Computed values

DFT (LDA) run on Ni2AsBr (space group P-6m2), at 10 GPa finished: density of states within about 0.2 eV of the Fermi level = 0.536 states/eV per atom, mean Fermi velocity = 4.168 10⁵ m/s
r²SCAN+rVV10 run on tetragonal Ruddlesden-Popper Sr3Hf2O7, at 1.5 GPa finished: calculated band gap = 4.27 eV
PBE0 run on MoSSe (space group P-6m2), -1% (0001) biaxial strain finished: calculated band gap = 1.99 eV; vs experimental value: MoSSe (P3m1): band gap 1.96 eV (film, 1 layer, 13 K, scanning tunnelling spectroscopy)
DFT-r2SCAN run on In5BN6 (space group P31m) finished: electron effective mass = 0.06 electron masses
MEAM (force field) run on MnFe2Co (space group Pmmm) finished: lowest optical phonon at the zone centre (negative if imaginary) = 65.81 cm⁻¹
DFT-PBE run on ErSmFe17 (space group R3m) finished: volume = 13.5 Å³ per atom
DFT-PBEsol run on In4PBiSb2 (space group Pmm2) finished: volume = 32.9 Å³ per atom
DFT-PBE run on ErV4GeSi (space group Pnnm) finished: formation energy = -0.28 eV per atom
GW (G₀W₀@PBEsol) run on cubic STO (space group Pm-3m) finished: calculated band gap = 3.34 eV; vs experimental value: band gap 3.24 eV (powder, diffuse reflectance)
DFT-PBE run on HfO2 (space group P42/nmc) finished: volume = 11.3 Å³ per atom; vs experimental value: HfO2 (P21/c): volume 11.53 Å³/atom (diffraction)
DFT-PBEsol run on Hf2Nb3C2N3 (space group R3m), at 6 GPa finished: density of states within about 0.2 eV of the Fermi level = 0.310 states/eV per atom
PBE0@PBE run on CaMgF4 (space group P4/mmm), -2% (100) biaxial strain finished: calculated smallest direct gap = 9.213 eV
r²SCAN+D3(BJ) run on Ga4SeS3 (space group P3m1), +1.5% biaxial strain in the (0001) plane, other dimensions held finished: electron effective mass = 0.21 electron masses
DFT-r2SCAN run on SZO (space group Pnma), ε_[010] = -2%, uniaxial (remark: doubtful) finished: hole mass (harmonic mean over directions) = 3.647 m_e
SevenNet-l3i5 (machine-learned potential) run on HfNbCrN3 (space group P3m1) finished: formation energy = -1.00 eV per atom
GW (G₀W₀@PBE) run on Sc2AlN3 (space group P-3m1), -0.8% uniaxial strain along [0001] (remark: doubtful: the result may have an error that comes from the set-up or the analysis) finished: calculated smallest direct gap = 2.955 eV
DFT-PBE run on Mo3PdPt2Si3 (space group P3m1) finished: density of states within about 0.2 eV of the Fermi level = 0.558 states/eV per atom
DFT-r2SCAN run on MgCuP (space group Pnma) finished: calculated smallest direct gap = 1.086 eV
DFT-PBEsol run on tetragonal tungsten(VI) oxide (space group P4/ncc) finished: volume = 13.6 Å³ per atom; vs experimental value: volume 13.74 Å³/atom (diffraction)
DFT-PBEsol run on Si3CGe2 (space group P3m1), +2% biaxial strain in the (0001) plane finished: lattice constant a = 3.716 Å, lattice constant c = 9.041 Å, density = 3.710 g/cm³, mean distance to the nearest neighbour = 2.169 Å, shortest distance from C to its first shell of neighbours = 1.902 Å, longest distance from C to its first shell of neighbours = 1.902 Å
PBE+D3 run on MgCu2 (space group Fd-3m), at 15 GPa finished: density of states within about 0.2 eV of the Fermi level = 0.406 states/eV per atom
DFT-PBEsol run on rock-salt TiN (space group Fm-3m), +3% uniaxial strain along [001] finished: lowest optical phonon at the zone centre (negative if imaginary) = 444.5 cm⁻¹
DFT-PBEsol run on HfGeW2O10 (space group Pmm2), -3% (001) biaxial strain, out-of-plane dimension fixed (remark: doubtful) finished: energy relative to the unstrained cell = 35.71 meV/atom
r²SCAN+rVV10 run on NbTiSe3Te (space group P3m1), +0.75% biaxial strain in the (0001) plane finished: lattice constant a = 3.562 Å, lattice constant c = 12.88 Å, density = 5.929 g/cm³, mean distance to the nearest neighbour = 2.629 Å, shortest distance from Nb to its first shell of neighbours = 2.593 Å, longest distance from Nb to its first shell of neighbours = 2.808 Å